DFT results

SiC (P-6m2), +1% uniaxial strain along [1-100] by HSE => computed energy gap 2.49 eV; vs experiment: unstrained SiC (4H polytype, P63mc): band gap 3.26 eV
cubic RbW2O6 (Fm-3m) by PET-OMAD-S (machine-learned potential) => bulk modulus 222 GPa